Computed values

Formula  Space group  Theory  Result  expt.
LiAu2Ga  Fm-3m, cubic  DFT (r2SCAN)  spectral bandwidth of optical hyperbolicity 0.00 eV; C* value in CIELAB colour space 13; perceptual lightness L* 83; redness (a*) 13; CIE 1976 colour parameter b* 0.00; minimum plasma energy over polarizations 8.43 eV  -
NbW2B4  Immm, orthorhombic  linear response in PBEsol  electron-phonon coupling strength 0.56  -
FeSi-type RhSi  -  DFT (r2SCAN)  formation energy per atom -0.81 eV atom⁻¹  formation enthalpy -122.17 kJ/mol
Hg3ZrS2Cl6  P2_1/c, monoclinic  HSE06+D3  calculated band gap 3.95 eV  -
PbB2O3F2  P31m, trigonal  r2SCAN, of the electrons alone, at long wavelengths  refractive index (RI) 1.800; birefringence 0.007  -
RaBaSn2O6  Fm-3m  DFT (r2SCAN)  CBM effective mass 0.18 m0  -
LaCuO3  Pm-3m, cubic  DFT (r2SCAN)  V/N 11.3 Å³ per atom  LaCuO3 (P4/mmm): volume 11.59 Å³/atom (diffraction)
CaGa2P2  P6_3/mmc, hexagonal  DFT (r2SCAN)  electron effective mass for density of states calculations 1.49 m0; effective electron mass mn* in the direction of lowest mass 0.26 m0; m*e along the heaviest axis 1.46 m0; energy separation to the next conduction band at the CBM 0.06 eV; hole density-of-states effective mass 0.23 m0; minimum eigenvalue of the hole effective-mass tensor 0.10 m0  -
ordered Hf0.5Zr0.5Se2S  Pm, monoclinic  r2SCAN+rVV10  wavenumber of the lowest optical phonon at the Γ point 12 cm^-1; wavenumber of the highest vibrational mode at the Brillouin zone center with TO–LO splitting 352 cm^-1  -
1T-PdTe2  -  r2SCAN+rVV10  theoretical density 8.18 g/cm3; cohesion energy 3.50 eV atom⁻¹; Fermi-level density of states 0.477 per eV per atom  density 8.3 g/cm³ (Cd(OH)2 (C6) type, single crystal, X-ray density)
Na3SbSeS3  R3m, rhombohedral  DFT (r2SCAN)  high-frequency dielectric constant ε∞ 4.55; wavenumber of the lowest optical phonon at the Γ point 52 cm^-1; wavenumber of the highest vibrational mode at the Brillouin zone center with TO–LO splitting 400 cm^-1; average frequency of the IR-active modes 66 cm^-1  -
Zr2ONI2  Pmm2, orthorhombic  rev-vdW-DF2  V/N 24.2 Å³ per atom  -
KNa(IO3)2  P21  DD-r2SCANH with spin-orbit coupling  calculated band gap 6.46 eV  -
LiSc2SbO6  R3, rhombohedral  DFT (r2SCAN)  pressure coefficient of the mean refractive index -0.42 10⁻³ per GPa; maximum stress-optic coefficient 4.79 per TPa; maximum M2 (longitudinal acoustic mode) 0.76 10⁻¹⁵ s³/kg; maximum n⁷p²/(ρv) for Brillouin scattering 20.0 10⁻⁹ m² s/kg  -
Ti2NbB4  Pmm2, orthorhombic  DFT (PBEsol)  formation energy per atom -0.97 eV atom⁻¹  -
BaBiCuS3  P2_1/m, monoclinic  hybrid DFT (HSE06)  calculated band gap 1.84 eV  -
Tl5Se3  I4/mcm, tetragonal  DFT (r2SCAN)  magnetic moment per atom 0.00 μB per atom  -
olivine-type MgAl2S4  -  hybrid DFT (HSE06)  calculated band gap 4.06 eV  optical gap 4.33 eV (at 13 K, by optical absorption, on a single crystal)
LiPt2S3  P6_3mc, hexagonal  r2SCAN+rVV10  magnetic moment per atom 0.00 μB per atom  -
Ti2TaMo4  R-3m, rhombohedral  DFT (PBEsol)  formation energy per atom -0.16 eV atom⁻¹  -
KMgBS3  P2_13, cubic  DFT (r2SCAN)  theoretical density 1.96 g/cm3; energy relative to competing phases 41 meV per atom; cohesion energy 4.13 eV atom⁻¹  -
RbAgTa2O6  Fm-3m, cubic  DFT (LDA)  formation energy per atom -2.57 eV atom⁻¹  -
ScGaO3  P63cm  DFT (r2SCAN)  formation energy per atom -2.97 eV atom⁻¹  -
YZnGe  P63/mmc  DFT (r2SCAN)  magnetic moment per atom 0.00 μB per atom  -